{"formula": "HfSn3O8", "sg": "Cmmm, #65", "case": "neutral hydrogen interstitial, 24 atoms per supercell, pure elements as reference", "xc": "PBE", "formation energy [eV]": 0.87}
{"formula": "ilmenite AgBiO3", "xc": "SevenNet-l3i5 (machine-learned potential)", "volume [Å³ per atom]": 15.4, "measured": "volume 14.81 Å³/atom (diffraction)"}
{"formula": "TaW3Ag", "sg": "Cm", "case": "(010) surface, 9.1 Å film", "xc": "r2SCAN", "work function [eV]": 4.79}
{"formula": "ordered KLiHf0.5Ti0.5N2", "sg": "I-42m, #121", "xc": "mBJ", "mean electron effective mass [electron masses]": 1.19}
{"formula": "FeCoNi", "sg": "I4mm", "case": "(100) surface, 4.9 Å film", "xc": "MEAM (force field)", "surface energy [J/m²]": 2.12}
{"formula": "Mn2V2O7", "sg": "C2/m, #12", "xc": "PBEsol", "formation energy [eV per atom]": -2.09}
{"formula": "TaWS4", "sg": "Cm, #8", "case": "2D sheet, 4-layer slab", "xc": "PBE+D3(BJ)", "work function [eV]": 5.86}
{"formula": "ScZrGa2Ge2", "sg": "C2, #5", "xc": "vdW-DF-cx", "density of states within about 0.4 eV of the Fermi level [states/eV per atom]": 0.428}
{"formula": "rutile (TiO2)", "case": "(1 0 0) facet, 4.6 Å thin film", "xc": "PBE", "remark": "doubtful: it includes the strain energy of another functional's geometry", "surface energy [J/m²]": 0.56, "measured": "TiO2 (rutile, P42/mnm): mean surface energy 2.2 J/m² (surface enthalpy)"}
{"formula": "B2 ScAg (1 1 0)", "case": "14.4 Å thin film", "xc": "r²SCAN+rVV10", "remark": "doubtful: it includes the strain energy of another functional's geometry", "surface energy [J/m²]": 1.42}
{"formula": "ZrSnS4 (1 1 0)", "sg": "Imma, #74", "case": "5.1 Å thin film", "xc": "LDA", "mean distance to the nearest neighbour [Å]": 2.423, "distance between the film's outermost nuclei [Å]": 3.044, "shortest distance between two atoms [Å]": 2.399}
{"formula": "Hf2CN", "sg": "P-1, #2", "case": "substitutional molybdenum on the hafnium site (next to 2 C and 4 N), 1 out of 16", "xc": "r2SCAN", "substitution energy [eV]": 2.93}
{"formula": "CSi5", "sg": "Amm2, #38", "xc": "PET-MAD-S 1.6 (machine-learned potential)", "volume [Å³ per atom]": 16.6}
{"formula": "CsCl-type CsBr", "sg": "Pm-3m", "case": "(110) surface, 18.0 Å film", "xc": "PBEsol", "electron affinity [eV]": 1.25}
{"formula": "Cd3Zn3S4Se2", "sg": "P3m1, #156", "xc": "PBE", "formation energy [eV per atom]": -0.69}
{"formula": "K2PbSiTe4", "sg": "C2/m, #12", "xc": "r2SCAN", "remark": "doubtful: it includes the strain energy of another functional's geometry", "formation energy [eV per atom]": -0.51}
{"formula": "tetragonal SrHfO3", "xc": "SevenNet-l3i5+D3(BJ) (machine-learned potential)", "volume [Å³ per atom]": 13.7}
{"formula": "ordered In0.75Ga0.25Te", "sg": "Pm, #6", "xc": "PBE+D3(BJ)", "volume [Å³ per atom]": 33.4}
{"formula": "NiSi2 (1 1 1)", "sg": "Fm-3m, #225", "case": "12.6 Å thin film", "xc": "LDA (VWN)", "calculated band gap [eV]": 0.00}
{"formula": "SnO2 (0001)", "sg": "P3221, #154", "case": "8.5 Å thin film", "xc": "SCAN", "calculated band gap [eV]": 2.09, "measured": "bulk SnO2 (rutile, P42/mnm): band gap 3.59 eV (direct forbidden)"}
{"formula": "ordered GaTe0.25Se0.75", "sg": "P3m1, #156", "case": "neutral vacant gallium site (site 1 of 4), 32 atoms per supercell, pure elements as reference", "xc": "vdW-DF", "remark": "doubtful: it includes the strain energy of another functional's geometry", "formation energy [eV]": 2.26}
{"formula": "BaAg2As2", "sg": "I4/mmm", "case": "neutral Ba vacancy, 25-atom cell, from the pure elements", "xc": "PBE", "formation energy [eV]": 3.07}
{"formula": "Al2PAs", "sg": "R3m", "case": "(11-20) surface, 7.9 Å film", "xc": "PBE+D3", "remark": "doubtful: it includes the strain energy of another functional's geometry", "surface energy [J/m²]": 1.00}
{"formula": "HfZrS2TeSe", "case": "sheet", "xc": "AM05", "remark": "doubtful: it includes the strain energy of another functional's geometry", "energy of mixing from HfZrS2Se2 and HfZrS2Te2 as such sheets [meV/atom]": 6.190}